hexagonal Nb1 S2 Te2 W1 (space group P-6m2, No. 187), (0001)-plane biaxial strain: -2.4%
functional: rev-vdW-DF2
cell parameter a: 3.332 Å
cell parameter along the c axis: 13.16 Å
D_calc: 7.824 g/cm^3
mean nearest-neighbour (NN) spacing: 2.601 Å
minimum first-shell distance around W: 2.723 Å
maximum first-shell W–neighbour separation r_max: 2.723 Å

monoclinic Rh1 Ru1 (space group C2, No. 5), under 16 GPa pressure
functional: LAK
computed bandgap energy: 0.00 eV

hcp Ag
functional: vdW-DF-C09
volume per atom: 16.7 Å³ per atom
observed: volume = 17.81 Å³/atom (diffraction)

cubic Mn1 S2 (space group Pa-3, No. 205), ferromagnetic (001) planes stacked antiferromagnetically
functional: GGA-PBEsol
volume per atom: 13.5 Å³ per atom

orthorhombic Al5 Ta3 (space group Pmmm, No. 47)
functional: PET-OMat-S (machine-learned potential)
volume per atom: 16.4 Å³ per atom

SnSiO4 (space group Cmmm), +1.5% shear strain between [010] and [100]
functional: GGA-PBE
electron band mass: 0.27 m_0

cubic Fe1 Mn6 Ni1 (space group Pm-3, No. 200)
functional: SevenNet-l3i5 (machine-learned potential)
polycrystalline longitudinal sound velocity: 6.340 km s⁻¹
polycrystalline shear wave velocity: 3.222 km s⁻¹
Debye temperature from elastic wave velocities: 479.1 K

monoclinic Mn1 S2 Zn1 (space group Cm, No. 8)
functional: PET-OMat-S (machine-learned potential)
formation energy: -0.68 eV atom⁻¹

tetragonal F5 In2 Na3 (space group I4/mmm, No. 139)
functional: SevenNet-l3i5 (machine-learned potential)
formation energy: -2.31 eV atom⁻¹

monoclinic Al1 As2 Ga1 (space group Cm, No. 8), -1.6% axial strain in the [100] direction
functional: GGA-PBEsol
electron band mass: 0.07 m_0

trigonal Mg2 S1 Se1 (space group P3m1, No. 156)
functional: GGA-PBEsol
c33: 82.43 GPa
c44: 13.99 GPa

tetragonal Cu1 Lu2 S4 (space group I4/mmm, No. 139)
functional: MACE-MPA-0 (machine-learned potential)
remark: without LO-TO splitting
highest optical phonon frequency at Γ: 454 cm-1

CaF2 (space group Fm-3m), -0.75% uniaxial strain along [110]
functional: r²SCAN
D_calc: 3.210 g/cm^3
mean nearest-neighbour (NN) spacing: 2.352 Å
minimum first-shell distance around Ca: 2.352 Å
maximum first-shell Ca–neighbour separation r_max: 2.364 Å
mean lateral strain ε_lat: 0.235 %
observed: unstrained CaF2 (Fm-3m): density = 3.18 g/cm³ (natural)

rhombohedral C2 Hf4 N3 Ta1 (space group R-3m, No. 166), (0001)-plane biaxial strain: +1.6%
functional: PET-OMAD-S (machine-learned potential)
strain energy per atom: 8.329 meV atom⁻¹
mean in-plane stress σ_∥ (positive = tensile): 7.095 GPa

GaAl3N4 (space group P3m1), -1% biaxial strain in the (0001) plane
functional: PET-MAD-S 1.6 (machine-learned potential)
strain energy per atom: 3.012 meV atom⁻¹
mean in-plane stress σ_∥ (positive = tensile): -4.605 GPa

rhombohedral Mg1 N2 Si1 (space group R3m, No. 160)
functional: SCAN
volume per atom: 10.8 Å³ per atom